Computed values

According to r²SCAN, Zn2CaPCl3 [#6] has a volume of 24.8 Å³ per atom.

According to SCAN+rVV10, LuSeF [#129] has a volume of 16.4 Å³ per atom.

At the HISS level, Ba2CaScSb2 [P-4m2] shows a volume of 35.2 Å³ per atom.

At the PET-OMAD-S (machine-learned potential) level, Ga2BaSe2Te2 [#66] shows a volume of 31.5 Å³ per atom.

According to HSE, In2Mg2Ba [#139] has a volume of 30.1 Å³ per atom.

According to r²SCAN, In6GaAs3Sb4 [Cm] (at 2 GPa) has a volume of 30.1 Å³ per atom.

At the r²SCAN level, Sc2MgGeO6 [#146] shows a volume of 10.6 Å³ per atom.

At the PET-OMAD-S+D3(BJ) (machine-learned potential) level, Sr2GeO4 [#11] (4 GPa) shows a volume of 14.1 Å³ per atom.

According to HSE, GaIn3As3Sb [#6] has a volume of 28.7 Å³ per atom.

According to LDA, Al2TaNb [#65] has a volume of 16.0 Å³ per atom.

According to GGA-PBEsol, Al2CuRh [#225] has a volume of 13.1 Å³ per atom.

At the MEAM (force field) level, B2 PdCu [Pm-3m] (-0.5% biaxial strain in the (111) plane) shows a volume of 12.6 Å³ per atom. Experimentally, unstrained PdCu (Pm-3m) has a volume of 13.34 Å³/atom (diffraction).

At the LDA level, Ca10MgCd [I4/mmm] shows a volume of 33.9 Å³ per atom.

At the r²SCAN level, ZnMg4O5 [#12] shows a volume of 9.3 Å³ per atom.

According to SevenNet-0 (machine-learned potential), NbTaP4 [#1] has a volume of 16.2 Å³ per atom.

At the MACE-MPA-0 (machine-learned potential) level, KGeO6I [#149] shows a volume of 15.7 Å³ per atom.

According to rev-vdW-DF2, Rh2Fe2SrBaP4 [#21] has a volume of 18.1 Å³ per atom.

At the HSE12s level, Nb2SnSrO8 [#12] shows a volume of 16.4 Å³ per atom.

According to MACE-MPA-0 (machine-learned potential), GaYGe2 [#123] has a volume of 20.1 Å³ per atom.

At the BEEF-vdW level, ZrHfB4 [#71] shows a volume of 10.1 Å³ per atom.

According to MACE-MPA-0 (machine-learned potential), Rb3P [#194] has a volume of 41.0 Å³ per atom.

According to SevenNet-0 (machine-learned potential), AlNi4CuP [#123] has a volume of 11.7 Å³ per atom.

According to GGA-PBEsol, AuTa2 [#140] has a volume of 17.8 Å³ per atom.

At the r2SCAN50 level, CdHg4S2Se3 [R3m] shows a volume of 27.0 Å³ per atom.

According to LDA, TaSnTiS6 [#156] has a volume of 19.1 Å³ per atom.

At the vdW-DF-cx level, CuAuSrSi2 [#22] shows a volume of 18.3 Å³ per atom.

According to HSE, Hf2CdZnMg2O8 [#44] has a volume of 12.3 Å³ per atom.

According to HSE, Al2CuCoPt [#8] has a volume of 14.3 Å³ per atom.

According to r²SCAN, PdTa3 [#65] has a volume of 17.2 Å³ per atom.

At the GGA-PBEsol level, Pt2NiSc3 [#164] shows a volume of 16.7 Å³ per atom.

According to HSE, CoPd5 [P-62m] (+1.5% biaxial strain in the (10-10) plane) (remark: doubtful: the cells may be in different spin or electronic states, so their differences needn't come from the stated change) has a volume of 15.0 Å³ per atom.

At the MS2 level, PtNiMnSc [#216] shows a volume of 15.1 Å³ per atom.